crystal, symmetry, case, lab value, method, remark, result
MgCdZn2Te4, Cm, +2.25% biaxial strain in the (001) plane, -, PET-OMat-S (machine-learned potential), -, V/N 33 Å³ per atom
MgGeHf2O6, R3, -, -, rev-vdW-DF2, -, V/N 12 Å³ per atom
FeCoB2, P21/m, biaxially strained by +1.6% in the (001) plane, -, PET-OMat-S (machine-learned potential), -, strain-induced change in total energy 5.779 meV per atom; average in-plane stress (σxx + σyy)/2 (tensile > 0) 7.333 GPa
CoNiSi, F-43m, -, -, WC, -, magnetization M 0.5 Bohr magnetons per atom
ordered Mg0.5Cd0.5I1.25Cl0.75, -, "two-dimensional crystal, under an in-plane biaxial strain of +2%", -, DFT (LDA), -, E_vac − E_VBM 6.3 eV
ZrSeS, P213, -, -, DFT-PBEsol, -, V/N 21 Å³ per atom
lanthanum hexaboride, Pm-3m, uniaxially strained by -0.75% along [001], -, PBEsol+D3(BJ), -, density of states N(E) averaged over approximately EF ± 0.2 eV 0.122 states/eV per atom; strain-induced change in total energy 0.916 meV per atom; uniaxial stress (tension positive) -3.850 GPa
caesium calcium hydride, Pm-3m, biaxially strained by -1% in the (111) plane, -, DFT (LDA), without LO-TO splitting, ω_max(Γ) 1135 cm-1
SnSi5Ge5C, Cm, -, -, LAK, doubtful: it includes the strain energy of another functional's geometry, E_f 0.2 eV atom⁻¹
CdI2-type rhodium ditelluride, -, "(0001) plane strained biaxially by +2.4%, remaining dimensions unchanged", -, r2SCAN+rVV10, -, density of states N(E) averaged over approximately EF ± 0.2 eV 0.556 states/eV per atom; mean Fermi velocity ⟨vF⟩ 5.883 10⁵ m/s; strain-induced change in total energy 13.62 meV per atom; average in-plane stress (σxx + σyy)/2 (tensile > 0) 3.488 GPa
CoNi2Si6, P-3m1, -, -, DFT-r2SCAN, -, density of states N(E) averaged over approximately EF ± 0.2 eV 0.194 states/eV per atom
Sb3Ga3P2As4, Cm, -, -, DFT-PBEsol, -, calculated density 5.528 g/cm3; avg. NN distance rNN 2.485 Å; a-axis lattice constant 15.22 Å; unit-cell parameter b 3.998 Å; lattice constant c 9.692 Å; β (conventional cell) 107.6 °
BaPbHf2O6, Pmm2, -, -, DFT-PBEsol, -, a-axis lattice constant 4.155 Å; unit-cell parameter b 8.300 Å; lattice constant c 4.168 Å; calculated density 9.212 g/cm3; avg. NN distance rNN 2.185 Å
Pd2Au3Cu2Si3, P2/m, uniaxially strained by -1.6% along [010], -, DFT-PBEsol, -, a-axis lattice constant 5.893 Å; unit-cell parameter b 2.792 Å; lattice constant c 9.507 Å; calculated density 11.13 g/cm3; avg. NN distance rNN 2.461 Å; minimum first-shell distance around Cu 2.374 Å
rock-salt tantalum(IV) carbide, Fm-3m, -, "bulk modulus = 283 GPa (rock salt, single crystal, from measured single-crystal elastic constants)", WC, -, bulk modulus B 341 GPa
ordered Ta0.5Nb0.5Sb, Imm2, -, -, PET-MAD-S 1.6 (machine-learned potential), without LO-TO splitting, ω_max(Γ) 238 cm-1
Sc3RuC4, Immm, -1% biaxial strain in the (001) plane, "unstrained Sc3RuC4 (Immm): volume = 11.51 Å³/atom (293 K, diffraction)", DFT-PBEsol, -, V/N 11 Å³ per atom
Ir2NiSi6, P-3m1, -, -, PET-OMat-S (machine-learned potential), -, arithmetic mean of the Voigt and Reuss shear moduli 35.35 GPa; E_VRH 98.98 GPa; single-crystal elastic constant C11 205.7 GPa; single-crystal elastic constant C12 131.8 GPa; single-crystal elastic constant C13 148.6 GPa; single-crystal elastic constant C33 222.9 GPa
TiSe2, -, sheet, -, GFN1-xTB (tight binding), without LO-TO splitting, ω_max(Γ) 243 cm-1
Se3Cl2, P21/c, uniaxially strained by +1.2% along [100], -, PBE+D3(BJ), doubtful, direction-averaged hole mass mh (harmonic mean) 1.871 m₀
NbMoN2, P-3m1, -, -, DFT-PBEsol, -, E_f -0.9 eV atom⁻¹
SnGeBi2S5, R3m, -, -, rev-vdW-DF2, -, V/N 25 Å³ per atom
NbAg, Cmmm, lattice fixed to that of MoAg, -, DFT-PBEsol, -, density of states N(E) averaged over approximately EF ± 0.2 eV 0.778 states/eV per atom; mean Fermi velocity ⟨vF⟩ 6.036 10⁵ m/s
ordered Ga0.5Al0.5P0.5Sb0.5, R3m, lattice fixed to that of GaAlAsSb, -, DFT-PBE, -, calculated band gap 0.0 eV